Calculated properties

compound  space group  system  lab value  theory  remark  result
Na5CuO2Te  P4/mmm, No. 123  +2.4% [100]/[001] shear strain  -  PBEsol  -  calculated smallest valence-to-conduction band gap at the same k-point 1.662 eV
Mg2CdI6  C2/m  at 8 GPa  -  HSE06+D3  -  unit-cell edge length a 16.89 angstrom; cell length b 3.927 angstrom; c 7.751 angstrom; ρ_calc 6.092 g/cc; average nearest-neighbor distance ⟨dNN⟩ 2.807 angstrom; minimum first-shell distance around Mg 2.798 angstrom
PdAgZnCd  F-43m, No. 216  -  -  PET-OMat-S (machine-learned potential)  -  cell volume per atom 17.0 Å³ per atom
Co5NiSe8  F-43m, No. 216  -  -  MS0  -  calculated bandgap energy 0.00 eV
Fe6Ga2N  P4/mmm, No. 123  +0.8% (001) biaxial strain  -  PBEsol+DMFT  -  largest local d moment surviving at long times in the paramagnet 1.651 μ_B; max. instantaneous d moment 2.261 μ_B; QP mass enhancement 3.508
ordered Cd0.75Hg0.25Se  Pmm2, No. 25  -  -  r²SCAN  -  speed of sound (shear waves, polycrystal) 1.562 km/s; Debye temperature derived from elastic moduli 170.4 K
IrPtNi2Si5  Imm2  -  -  PBEsol  -  D(E) averaged from about 0.2 eV below to about 0.2 eV above EF 0.364 states/eV per atom
CsHgN3O6  R3  -3% biaxial strain in the (0001) plane  -  HSE06  doubtful: two programs disagree under PBEsol  calculated bandgap energy 2.65 eV
MgTaBi  P4/nmm, No. 129  at the lattice parameters of MgHfBi  -  PET-OMat-S (machine-learned potential)  -  VRH shear modulus G 19.89 GPa; isotropic Young's modulus in the Voigt–Reuss–Hill (VRH) scheme 52.49 GPa; C11 92.53 GPa; C12 76.58 GPa; C13 27.43 GPa; C33 47.02 GPa
MnCu3Zn4  P4/mmm, No. 123  +1.5% (100) biaxial strain  -  r²SCAN  doubtful  strain energy Es 2.924 meV/atom; mean in-plane stress σ∥ (positive = tensile) 2.413 GPa
K3In2Br5  I4/mmm, No. 139  -2.4% (100) biaxial strain  -  HSE06  -  calculated bandgap energy 2.15 eV
UFe3B2  P6/mmm  +1.5% biaxial strain in the (0001) plane  -  PBEsol  without LO-TO splitting  highest Γ-point phonon frequency 691 1/cm
ZnGaF5  Immm, No. 71  -  -  HSE06  -  unit-cell edge length a 3.711 angstrom; cell length b 6.331 angstrom; c 7.578 angstrom; ρ_calc 4.292 g/cc; average nearest-neighbor distance ⟨dNN⟩ 1.884 angstrom; minimum first-shell distance around F 1.856 angstrom
RhCu4Al5  C2/m  +1.5% biaxial strain in the (010) plane  -  PET-OMAD-S (machine-learned potential)  -  cell volume per atom 14.1 Å³ per atom
ordered Sn0.5Ge1.5O3  R3, No. 146  -  -  SCAN  -  calculated bandgap energy 3.24 eV
Ta4IrCu3  Pmmm, No. 47  +2.25% uniaxial strain parallel to [010]  -  PBEsol  -  cell volume per atom 14.9 Å³ per atom
Tl2LiCrH6  P-3m1, No. 164  -  -  MACE-MPA-0 (machine-learned potential)  -  cell volume per atom 13.7 Å³ per atom
ordered TiIn0.8Ga0.2  P4/mmm, No. 123  -  -  r²SCAN-L  -  calculated bandgap energy 0.00 eV
Hf2S  P63/mmc, No. 194  -0.8% uniaxial strain parallel to [1-100]  -  AM05  doubtful  D(E) averaged from about 0.2 eV below to about 0.2 eV above EF 0.474 states/eV per atom
Nb6Pd7  R-3m  -  -  r²SCAN  -  cell volume per atom 16.4 Å³ per atom
Cu2Te  P4/nmm  -  -  LDA  -  D(E) averaged from about 0.2 eV below to about 0.2 eV above EF 0.280 states/eV per atom
Fe5CoRh2  I4/mmm  -2.25% biaxial strain in the (001) plane  -  HSE06  -  cell volume per atom 12.5 Å³ per atom
Al6C3N2  R-3m, No. 166  -  -  r²SCAN+rVV10  doubtful: it includes the strain energy of another functional's geometry  formation energy from the elements -0.70 eV atom⁻¹
Ru8GaGe2  Immm  -  -  PBEsol  without LO-TO splitting  highest Γ-point phonon frequency 271 1/cm
Ni  Pm-3n, No. 223  -  Ni (Fm-3m): volume 10.94 Å³/atom (293 K, diffraction)  PET-OMat-S (machine-learned potential)  -  cell volume per atom 11.0 Å³ per atom
Ni2AuSn4  R-3m, No. 166  8 GPa  -  PBEsol  -  D(E) averaged from about 0.2 eV below to about 0.2 eV above EF 0.323 states/eV per atom
Ba6HfSn3O14  Amm2, No. 38  -  -  r²SCAN-L  -  calculated smallest valence-to-conduction band gap at the same k-point 3.032 eV
La2Rh4FeBi3  P-4m2, No. 115  -  -  r²SCAN  not the ground state  formation energy from the elements -0.52 eV atom⁻¹
SrCaRu2O6  C2/m  -  -  PBEsol  -  cell volume per atom 11.4 Å³ per atom
Ni2Cu7  Immm, No. 71  -  -  MACE-MPA-0 (machine-learned potential)  without LO-TO splitting  highest Γ-point phonon frequency 243 1/cm
CrSiTe3  R-3  -  band gap 0.4 eV (layered rhombohedral R-3, single crystal, 300 K, UV-visible absorption)  PBE0  -  calculated bandgap energy 1.51 eV
RbInI4O12  C2, No. 5  ε_biax = +1% in the (001) plane, all other strains zero  -  r²SCAN  -  strain energy Es 0.216 meV/atom; mean in-plane stress σ∥ (positive = tensile) 0.535 GPa